With GGA-PBEsol, we obtain for cubic Rb2RuI6 in Fm-3m, #225 a mean atomic volume of 37.3 Å³/atom.

With PET-MAD-S 1.6 (machine-learned potential), we obtain for tetragonal PdF2 (TiO2 (rutile) type input geometry) a mean atomic volume of 13.4 Å³/atom. Measurements on it find a volume of 13.64 Å³/atom (diffraction).

With r²SCAN, we obtain for Ba4YAsO8 in Cmmm a mean atomic volume of 16.1 Å³/atom.

Calculations on tetragonal MnPd3Co3Pt in P4mm, #99 with PET-OMat-S (machine-learned potential) yield a mean atomic volume of 13.6 Å³/atom.